Task: estimate the rev-vdW-DF2 result for carbon in Fmmm (-1% [100] uniaxial strain).
Answer: computed bandgap energy 0.00 eV
When unstrained C (diamond II, Fd-3m) is measured, the band gap is 5.47 eV.

Q: What does DFT (PBEsol) give for SiGe in P63mc (biaxial ε∥ = -1.5%, (11-20) plane)?
A: The strain component in the direction normal to (11-20) is 0.903 %.

Task: estimate the DFT (PBEsol) result for silica in P213 (remark: doubtful).
Answer: orientationally averaged effective hole mass (harmonic average) 2.031 m₀

Q: What does PBEsol+U give for lithium chromium oxide in C2/m?
A: The orientationally averaged effective hole mass (harmonic average) is 2.294 m₀ and the maximum atom-resolved spin moment is 2.900 μ_B.
In the lab, LiCrO2 (R-3m) shows an ordered moment of 2.68 μB (for Cr, give or take 0.13).